formula & symmetry & functional & result & expt. \\
\hline
VOF$_{2}$ (vanadium oxydifluoride) & P1 & r2SCAN+U shifted to the HSE06 gap & RI at 589 nm (vibration direction 31° from b) 2.02; refractive index at 589 nm for light polarized at 36° to a 2.09; 589 nm refractive index for polarization 40° off the c-axis 2.49 & - \\
SrLaGaO$_{4}$ (strontium lanthanum gallate) & I4mm & r2SCAN shifted to the HSE06 gap & refractive index perpendicular to the c axis at 589 nm 2.00; refractive index n$_{c}$ at 589 nm 2.04 & SrLaGaO4 (alloy, I4/mmm): refractive index 2.0189 (in the basal plane, ellipsometry at 488 nm), refractive index 2.053 (along c, ellipsometry at 488 nm) \\
Sb$_{2}$Se$_{2}$BrCl & P3m1 & r2SCAN+rVV10 shifted to the HSE06 gap & refractive index perpendicular to the c axis at 589 nm 3.90; refractive index n$_{c}$ at 589 nm 3.26 & - \\
SnGe2O6 & C2/c & r2SCAN shifted to the HSE06 gap & RI at 589 nm (close to the ab-plane normal) 1.78; refractive index at 589 nm for light polarized along b 1.78; refractive index at 589 nm for light polarized at 4° to a 1.80 & - \\
KPb2(CO3)2F & P63/mmc & r2SCAN+rVV10 shifted to the HSE06 gap & refractive index perpendicular to the c axis at 589 nm 2.00; refractive index n$_{c}$ at 589 nm 1.78 & - \\
Li4CeO4 & Cmcm & r2SCAN shifted to the HSE06 gap & a-axis refractive index at 589 nm 2.01; refractive index at 589 nm for light polarized along b 1.92; refractive index n$_{c}$ at 589 nm 1.98 & - \\
C$_{5}$H$_{5}$N$_{5}$O$_{2}$ & P$\bar{1}$ & r2SCAN+rVV10 shifted to the HSE06 gap & index of refraction at 589 nm approximately perpendicular to the bc-plane 1.52; refractive index n$_{c}$ at 589 nm 2.15; RI at 589 nm (vibration direction 6° from b) 3.14 & - \\
BF$_{3}$ (boron trifluoride) & P2$_{1}$/c & r2SCAN+rVV10 shifted to the HSE06 gap & refractive index at 589 nm for light polarized at 53° to a 1.31; refractive index at 589 nm for light polarized along b 1.32; 589 nm refractive index for polarization 36° off the c-axis 1.34 & - \\
LaCuO3 & Pnma & r2SCAN shifted to the HSE06 gap & a-axis refractive index at 589 nm 5.01; refractive index at 589 nm for light polarized along b 4.72; refractive index n$_{c}$ at 589 nm 5.11 & - \\
C$_{11}$H$_{8}$FNO & P$\bar{1}$ & r2SCAN+rVV10 shifted to the HSE06 gap & index of refraction at 589 nm approximately perpendicular to the bc-plane 1.63; RI at 589 nm (vibration direction 8° from b) 1.97; RI at 589 nm (close to the ab-plane normal) 2.18 & - \\
LiBaBiS3 & P21/m & r2SCAN+rVV10 shifted to the HSE06 gap & refractive index at 589 nm for light polarized at 31° to a 2.80; 589 nm refractive index for polarization 46° off the c-axis 2.88; refractive index at 589 nm for light polarized along b 2.97 & - \\
ULiGeO$_{5}$ & C2/c & r2SCAN+U shifted to the HSE06 gap & refractive index at 589 nm for light polarized at 6° to a 1.87; refractive index at 589 nm for light polarized along b 1.90; RI at 589 nm (close to the ab-plane normal) 1.95 & - \\
BiGa(SeO3)3 & P212121 & r2SCAN shifted to the HSE06 gap with spin–orbit coupling & a-axis refractive index at 589 nm 2.01; refractive index at 589 nm for light polarized along b 2.03; refractive index n$_{c}$ at 589 nm 2.01 & - \\
FrIn3Br8 & P-3m1 & r2SCAN+rVV10 shifted to the HSE06 gap & refractive index perpendicular to the c axis at 589 nm 1.83; refractive index n$_{c}$ at 589 nm 1.93 & - \\
Li3Dy2ErSe6 & C2/m & r2SCAN shifted to the HSE06 gap & n(589 nm, E ⊥ ab) 2.53; refractive index at 589 nm for light polarized along b 2.68; a-axis refractive index at 589 nm 2.68 & - \\
MnPaPu$_{2}$O$_{8}$ (manganese protactinium plutonium oxide) & P$\bar{1}$ & r2SCAN shifted to the HSE06 gap & 589 nm refractive index for polarization 44° off the c-axis 2.29; RI at 589 nm (vibration direction 25° from b) 2.46; refractive index at 589 nm for light polarized at 47° to a 2.53 & - \\
FrLi$_{2}$H$_{3}$ (francium lithium hydride) & Cmcm & r2SCAN shifted to the HSE06 gap & a-axis refractive index at 589 nm 1.72; refractive index at 589 nm for light polarized along b 1.71; refractive index n$_{c}$ at 589 nm 1.71 & - \\
SnCs$_{2}$Sb$_{2}$S$_{6}$ & P$\bar{3}$ & r2SCAN+rVV10 shifted to the HSE06 gap & refractive index perpendicular to the c axis at 589 nm 2.86; refractive index n$_{c}$ at 589 nm 2.36 & - \\
K2NaCaBr5 & Cmc21 & r2SCAN+rVV10 shifted to the HSE06 gap & a-axis refractive index at 589 nm 1.71; refractive index at 589 nm for light polarized along b 1.72; refractive index n$_{c}$ at 589 nm 1.71 & - \\
RbLiPbCl4 & P21/m & r2SCAN+rVV10 shifted to the HSE06 gap & refractive index at 589 nm for light polarized along b 1.84; index of refraction at 589 nm approximately perpendicular to the bc-plane 1.88; 589 nm refractive index for polarization 9° off the c-axis 1.91 & - \\
C10H5BrCl2N2 & P21 & r2SCAN+rVV10 shifted to the HSE06 gap & refractive index at 589 nm for light polarized along b 1.79; 589 nm refractive index for polarization 20° off the c-axis 1.88; refractive index at 589 nm for light polarized at 37° to a 1.99 & - \\
SrMoF$_{5}$ (strontium molybdenum fluoride) & C2/c & r2SCAN+U shifted to the HSE06 gap & 589 nm refractive index for polarization 63° off the c-axis 1.56; refractive index at 589 nm for light polarized along b 1.57; refractive index at 589 nm for light polarized at 27° to a 1.60 & - \\
Na4NiPd3O8 & C2/m & r2SCAN+U shifted to the HSE06 gap & refractive index at 589 nm for light polarized at 21° to a 2.21; refractive index at 589 nm for light polarized along b 2.66; 589 nm refractive index for polarization 53° off the c-axis 3.09 & - \\
K$_{2}$ReCl$_{6}$ (potassium hexachlororhenate) & P4/mnc & r2SCAN+rVV10 shifted to the HSE06 gap & refractive index perpendicular to the c axis at 589 nm 1.91; refractive index n$_{c}$ at 589 nm 1.92 & - \\